According to r²SCAN+U, orthorhombic LiSr₃LaFeO₈ (Amm2) has a maximum local magnetic moment of 2.60 μ_B, a magnetic polarization J of 0.25 T, a Fermi-level spin polarization magnitude of 100 % and an energy change from FM to the most stable non-FM ordering of 0.0 meV per magnetic atom.

According to r²SCAN+U, LiMn2F6 (P321) has a maximum local magnetic moment of 4.16 μ_B, a magnetic polarization J of 1.03 T and an energy change from FM to the most stable non-FM ordering of 3 meV per magnetic atom.

At the r²SCAN+U level, o-LuMnO₃ shows a maximum local magnetic moment of 3.34 μ_B and a magnetic polarization J of 0.85 T. When it is measured, the ordered moment is 3.37 μB (for Mn, 8 K, neutron powder diffraction).

According to r²SCAN+rVV10, rhombohedral Cu₂MgMn₃O₈ (R3̄m) has a maximum local magnetic moment of 2.66 μ_B, a magnetic polarization J of 0.75 T and an energy change from FM to the most stable non-FM ordering of 5 meV per magnetic atom. Experiment gives CuMg0.5Mn1.5O4 (alloy, spinel, Fd-3m) a saturation moment per atom of 0.546 μB (4.2 K, treated at 700 C in N2, cooled very slowly).

At the DFT-PBE level, monoclinic Na₃RuO₄ (P2/c) shows a maximum local magnetic moment of 1.30 μ_B, a magnetic polarization J of 0.00 T and an energy change from FM to the most stable non-FM ordering of -125 meV per magnetic atom.

At the DFT-r2SCAN level, tetragonal MnPd₅Au₂ (P4/mmm) shows a maximum local magnetic moment of 4.19 μ_B, a magnetic polarization J of 0.00 T, a Fermi-level spin polarization magnitude of 0.0 % and an energy change from FM to the most stable non-FM ordering of -28 meV per magnetic atom.

According to DFT-r2SCAN, FeB2 (P6/mmm) has a maximum local magnetic moment of 3.04 μ_B, a magnetic polarization J of 1.57 T, a Fermi-level spin polarization magnitude of 56 % and an energy change from FM to the most stable non-FM ordering of 205 meV per magnetic atom.

According to r²SCAN+U, monoclinic CrVF₄ (C2/m) has a maximum local magnetic moment of 3.12 μ_B, a magnetic polarization J of 0.00 T and an energy change from FM to the most stable non-FM ordering of -1.4 meV per magnetic atom.